Measurements on undoped CaMoO4 (I41/a) find a band gap of 4.76 eV (single crystal, optical absorption edge). According to DD-RSH-CAM, Ir substituting for Ca in scheelite-type CaMoO4 (I41/a) (1 in 8) has a calculated largest E_g near the Fermi energy of 4.435 eV, a calculated gap between the highest occupied and lowest unoccupied levels of 4.435 eV, a total spin moment per cell of 3 Bohr magnetons and a max. atomic spin moment m_s of 2.405 Bohr magnetons.